First-principles data

DFT-r2SCAN predicts that Li3CuF6 [R-3] has a maximum magnetic moment on an individual atom of 1.22 μB, a saturation magnetization of 0.00 T and a FM stabilisation energy against the most favourable competing order of -1 meV per magnetic atom. DFT-r2SCAN gives TiCrBeB [Pmmn] a maximum magnetic moment on an individual atom of 1.63 μB, a saturation magnetization of 0.00 T, a magnitude of the spin polarisation of the Fermi-level density of states of 0.0 % and a FM stabilisation energy against the most favourable competing order of -89 meV per magnetic atom. Experimentally, FeO (Fm-3m) has an ordered moment of 4.03 μB (for Fe, for the composition Fe₀.₉₉O, at 8 K, by neutron diffraction, on a powder). r2SCAN+rVV10 predicts that FeO [P42/mmc] has a maximum magnetic moment on an individual atom of 3.30 μB, a saturation magnetization of 0.00 T, a magnitude of the spin polarisation of the Fermi-level density of states of 0.0 % and a FM stabilisation energy against the most favourable competing order of -122.6 meV per magnetic atom. In experiments on FeGaO3 (Pc2_1n, Pna21), the ordered moment is 4.5 μB (for Fe, Fe2 site). In experiments on FeGaO3 (orthorhombic Pc2_1n, Pna21), the saturation moment per atom is 0.09 μB (ceramic, 5 K, vibrating sample magnetometry). DFT-r2SCAN gives FeGaO3 [Cm] a maximum magnetic moment on an individual atom of 3.78 μB, a saturation magnetization of 0.00 T and a FM stabilisation energy against the most favourable competing order of -247 meV per magnetic atom. DFT-PBE predicts that UTh2Te6 [Immm] has a maximum magnetic moment on an individual atom of 2.67 μB, a saturation magnetization of 0.00 T, a magnitude of the spin polarisation of the Fermi-level density of states of 0.0 % and a FM stabilisation energy against the most favourable competing order of 0.0 meV per magnetic atom. As measured, Mn0.5Cr0.5O2 (alloy, orthorhombically distorted rutile, CaCl2 type, Pnnm) has a saturation moment per atom of 0.107 μB. r2SCAN+rVV10 gives CrMnO4 [I41md] a maximum magnetic moment on an individual atom of 2.52 μB, a saturation magnetization of 1.05 T, a magnitude of the spin polarisation of the Fermi-level density of states of 100 % and a FM stabilisation energy against the most favourable competing order of 11 meV per magnetic atom. r2SCAN+U gives Na2Mn2As3O11 [C2] (remark: the magnetic order is undecided) a maximum magnetic moment on an individual atom of 3.84 μB, a saturation magnetization of 0.42 T, a magnitude of the spin polarisation of the Fermi-level density of states of 100 % and a FM stabilisation energy against the most favourable competing order of 3 meV per magnetic atom. r2SCAN+U gives BiMnTaO6 [P312] a maximum magnetic moment on an individual atom of 2.63 μB, a saturation magnetization of 0.00 T and a FM stabilisation energy against the most favourable competing order of -2.6 meV per magnetic atom. r2SCAN+U predicts that Fe4Li5Na3O12 [C2] (remark: the magnetic order is undecided) has a maximum magnetic moment on an individual atom of 3.96 μB, a saturation magnetization of 0.21 T and a FM stabilisation energy against the most favourable competing order of -5 meV per magnetic atom. DFT-PBEsol predicts that RbLiMnO2 [Amm2] has a maximum magnetic moment on an individual atom of 3.31 μB, a saturation magnetization of 0.00 T and a FM stabilisation energy against the most favourable competing order of -297 meV per magnetic atom. r2SCAN+U predicts that Ca2CoTaO6 [P21/m] has a maximum magnetic moment on an individual atom of 2.98 μB, a saturation magnetization of 0.00 T and a FM stabilisation energy against the most favourable competing order of -143 meV per magnetic atom. DFT-r2SCAN gives K4AgC2O6F2 [Cmce] a maximum magnetic moment on an individual atom of 0.06 μB, a saturation magnetization of 0.03 T, a magnitude of the spin polarisation of the Fermi-level density of states of 94 % and a FM stabilisation energy against the most favourable competing order of 10 meV per magnetic atom. DFT-r2SCAN predicts that CuPt11O16 [P-42m] (remark: the magnetic order is undecided) has a maximum magnetic moment on an individual atom of 0.22 μB, a saturation magnetization of 0.04 T, a magnitude of the spin polarisation of the Fermi-level density of states of 18 % and a FM stabilisation energy against the most favourable competing order of 0.0 meV per magnetic atom. DFT-r2SCAN gives InCu2Gd2H2 [P4/mbm] a maximum magnetic moment on an individual atom of 6.89 μB, a saturation magnetization of 0.00 T, a magnitude of the spin polarisation of the Fermi-level density of states of 0.0 % and a FM stabilisation energy against the most favourable competing order of -17.3 meV per magnetic atom. DFT-r2SCAN gives PdFe3Y4O12 [P21/c] a maximum magnetic moment on an individual atom of 3.77 μB, a saturation magnetization of 0.00 T and a FM stabilisation energy against the most favourable competing order of -172 meV per magnetic atom. DFT-r2SCAN predicts that Mn2CsF6 [Fd-3m] has a maximum magnetic moment on an individual atom of 3.81 μB, a saturation magnetization of 0.71 T, a magnitude of the spin polarisation of the Fermi-level density of states of 100 % and a FM stabilisation energy against the most favourable competing order of 32 meV per magnetic atom. r2SCAN+U predicts that ReMnCl6 [R-3] has a maximum magnetic moment on an individual atom of 4.46 μB, a saturation magnetization of 0.13 T and a FM stabilisation energy against the most favourable competing order of -70 meV per magnetic atom. DFT-PBE gives CoV2B6 [R-3m] a maximum magnetic moment on an individual atom of 0.82 μB, a saturation magnetization of 0.00 T, a magnitude of the spin polarisation of the Fermi-level density of states of 0.0 % and a FM stabilisation energy against the most favourable competing order of -8 meV per magnetic atom. r2SCAN+U predicts that Fe7KO11 [R-3m] has a maximum magnetic moment on an individual atom of 3.96 μB, a saturation magnetization of 0.54 T and a FM stabilisation energy against the most favourable competing order of -245 meV per magnetic atom. As measured, Cr2O3 (R-3c) has an ordered moment of 2.76 μB (corundum, for Cr, extrapolated to 0 K). DFT-HSE06 gives α-Cr2O3 a maximum magnetic moment on an individual atom of 2.42 μB, a saturation magnetization of 0.00 T and a FM stabilisation energy against the most favourable competing order of -58 meV per magnetic atom. DFT-r2SCAN predicts that OsRb2O4 [I4/mmm] (remark: the magnetic order is undecided) has a maximum magnetic moment on an individual atom of 0.45 μB, a saturation magnetization of 0.14 T, a magnitude of the spin polarisation of the Fermi-level density of states of 76 % and a FM stabilisation energy against the most favourable competing order of 0.0 meV per magnetic atom. DFT-r2SCAN gives NpLuN2 [R-3m] a maximum magnetic moment on an individual atom of 2.98 μB. r2SCAN+rVV10 predicts that FeI3 [C2/m] has a maximum magnetic moment on an individual atom of 3.81 μB, a saturation magnetization of 0.00 T and a FM stabilisation energy against the most favourable competing order of -21.5 meV per magnetic atom. r2SCAN+rVV10 predicts that ZrAgCl7 [P-1] has a maximum magnetic moment on an individual atom of 0.37 μB, a saturation magnetization of 0.00 T and a FM stabilisation energy against the most favourable competing order of -15 meV per magnetic atom.